First-principles data

HSE06 run on GaPSe2S2 (space group P222, no. 16) finished: calculated direct band gap = 2.66 eV
HSE06 run on Ag2ZnGeTe4 (space group I-4, no. 82) finished: calculated direct band gap = 0.86 eV
HSE06 run on rhombohedral BaCeO3 (space group R-3c, no. 167) finished: calculated direct band gap = 4.13 eV; vs observed: BaCeO3 (Pnma): band gap = 4.1 eV (optical absorption)
HSE06 run on HfSi2O6 (space group C2/c, no. 15) finished: calculated direct band gap = 7.52 eV
HSE06 run on huntite (CaMg3(CO3)4) finished: calculated direct band gap = 7.07 eV
HSE06 run on murdochite-type Ni6MnO8 finished: calculated direct band gap = 3.87 eV, density ρ = 6.17 g cm⁻³, decomposition energy ΔE_d (compound minus competing phases) = -7 meV/atom
r2SCAN run on Ba2CuIrO6 (space group I4/m, no. 87) finished: calculated direct band gap = 0.63 eV, calculated E_g (with SOC) = 0.47 eV
HSE06 run on Ag2CdSiTe4 (space group I-42m, no. 121) finished: calculated direct band gap = 1.10 eV, density ρ = 5.68 g cm⁻³, decomposition energy ΔE_d (compound minus competing phases) = -4 meV/atom
HSE06 run on TlLaSe2 (space group R-3m, no. 166) finished: calculated direct band gap = 2.68 eV, calculated E_g (with SOC) = 2.05 eV
HSE06 run on K3As (space group P6_3/mmc, no. 194) finished: calculated direct band gap = 0.79 eV
HSE06 run on Na3SbO4 (space group P2/c, no. 13) finished: calculated direct band gap = 4.15 eV
HSE06 run on chalcopyrite ZnGeAs2 (space group I-42d, no. 122) finished: calculated direct band gap = 1.04 eV; vs observed: band gap = 1.15 eV
HSE06 run on zinc-blende AlAs (space group F-43m, no. 216) finished: calculated direct band gap = 2.87 eV, calculated E_g (with SOC) = 1.99 eV; vs observed: smallest direct gap = 3.02 eV (zincblende, 300 K), band gap = 2.15 eV (zincblende, 298 K)
HSE06 run on Mg3Ni3MnO8 (space group R-3m) finished: calculated direct band gap = 3.84 eV, density ρ = 4.95 g cm⁻³, decomposition energy ΔE_d (compound minus competing phases) = 5 meV/atom
HSE06 run on SbI (space group C2/m, no. 12) finished: calculated direct band gap = 1.49 eV
HSE06 run on FeSi-type OsSi (space group P213) finished: calculated direct band gap = 1.19 eV; vs observed: band gap = 0.34 eV (cubic)
HSE06 run on SiAs4Te8 (space group F-43m) finished: calculated direct band gap = 1.34 eV
HSE06 run on HgZn3Te4 (space group I-42m, no. 121) finished: calculated direct band gap = 1.56 eV, calculated E_g (with SOC) = 1.25 eV
HSE06 run on Cu2ZnSiTe2Se2 (space group C2, no. 5) finished: calculated direct band gap = 1.39 eV, calculated E_g (with SOC) = 1.25 eV
HSE06 run on Sr2Ca2Sb2O (space group I4/mmm, no. 139) finished: calculated direct band gap = 1.56 eV
HSE06 run on InGeSe3 (space group P-31m, no. 162) finished: calculated direct band gap = 1.84 eV, calculated E_g (with SOC) = 1.38 eV
r²SCAN+U run on MgFe3O5 (space group Cmcm) finished: calculated direct band gap = 1.31 eV
HSE06 run on Ho2V2O7 (space group Fd-3m) (remark: 4f levels left out) finished: calculated direct band gap = 2.35 eV
HSE06 run on Sc2V3O8 (space group C2/m) finished: calculated direct band gap = 1.96 eV
HSE06 run on Ca7Hf(BO3)6 (space group R-3) finished: calculated direct band gap = 6.40 eV
HSE06 run on paraelectric LiNbO3 finished: calculated direct band gap = 4.05 eV, calculated E_g (with SOC) = 3.94 eV; vs observed: LiNbO3 (R3c): smallest direct gap = 4.3 eV (single crystal, 298 K, direct transition), optical gap = 3.79 eV
HSE06 run on PN5S3F2 (space group R3m, no. 160) finished: calculated direct band gap = 3.77 eV
HSE06 run on Rb6O2Te (space group P4/mmm) finished: calculated direct band gap = 0.98 eV, calculated E_g (with SOC) = 0.94 eV
HSE06 run on Al3Si2P3 (space group R3m, no. 160) finished: calculated direct band gap = 1.34 eV
HSE06 run on BaLa2O4 (space group Pnma, no. 62) finished: calculated direct band gap = 4.66 eV, density ρ = 6.36 g cm⁻³, decomposition energy ΔE_d (compound minus competing phases) = 3 meV/atom
HSE06 run on Sr4SeS3 (space group C2/m, no. 12) finished: calculated direct band gap = 3.69 eV, calculated E_g (with SOC) = 3.23 eV
HSE06 run on NaAg4F5 (space group I4/m, no. 87) finished: calculated direct band gap = 1.79 eV